Formula	Symmetry	System	Method	Remark	Result	measured
zinc-blende BeS	F-43m	-1.5% biaxial strain in the (111) plane	r2SCAN	-	mean electron effective mass 0.36 electron masses	-
NbWGe2Si2	C2/m	at a pressure of 10 GPa	r2SCAN	-	lattice constant a 8.643 Å; lattice constant b 3.242 Å; lattice constant c 6.499 Å; density 9.390 g/cm³; mean distance to the nearest neighbour 2.630 Å; shortest distance from Nb to its first shell of neighbours 2.679 Å	-
C40 CrSi2	-	+2% uniaxial strain parallel to [11-20]	r2SCAN	-	volume 11.7 Å³ per atom	unstrained CrSi2 (P6422): volume = 12.02 Å³/atom (diffraction)
W2MnPtNi2	P4mm	-0.8% (100) biaxial strain	PBEsol	-	volume 13.0 Å³ per atom	-
AgBiTe2	I-42d	-	N12-SX	-	calculated band gap 1.26 eV	AgBiTe2 (rocksalt (B1), Fm-3m): band gap = 0.3 eV
Pd3Ga	P63/mmc	with the lattice vectors of Pd3Al	LDA+SOC	-	calculated band gap 0.00 eV	-
Lu2RuIr	Fm-3m	-	r2SCAN+rVV10	-	density of states within about 0.2 eV of the Fermi level 0.399 states/eV per atom; mean Fermi velocity 8.621 10⁵ m/s	-
HoCo3Cu2	P6/mmm	-	r2SCAN	-	net magnetic moment 1.38 μB per atom	-
BeMg3TeS3	Amm2	-	BEEF-vdW	-	formation energy -1.21 eV per atom	-
ZrSnS4	P-4m2	-3% uniaxial strain along [001], other dimensions held	HSE06	-	mean distance to the nearest neighbour 2.545 Å; shortest distance from S to its first shell of neighbours 2.531 Å; longest distance from S to its first shell of neighbours 2.589 Å	-
Ag8Pb	I4/mmm	-	PBEsol	-	bulk modulus 103 GPa	-
NiCuAl2	P4/mmm	+2% (001) biaxial strain	WC	-	density of states within about 0.2 eV of the Fermi level 0.245 states/eV per atom; mean Fermi velocity 9.030 10⁵ m/s	-
InAl3P3Sb	Pmm2	+2% uniaxial strain parallel to [001]	rSCAN	doubtful	hole mass (harmonic mean over directions) 0.385 m_e	-
TiVPtS6	Cm	-	PBEsol+DMFT	-	largest lasting moment of a d shell in the paramagnet 0.889 μB; largest instantaneous moment of a d shell 1.912 μB; mass enhancement of the quasiparticles 1.823	-
BaCu2SiSe4	I222	+1.6% uniaxial strain along [100]	SevenNet-0 (machine-learned potential)	-	volume 25.5 Å³ per atom	-
HfNb2WC4	R3m	-	HSE06	-	formation energy -0.58 eV per atom	-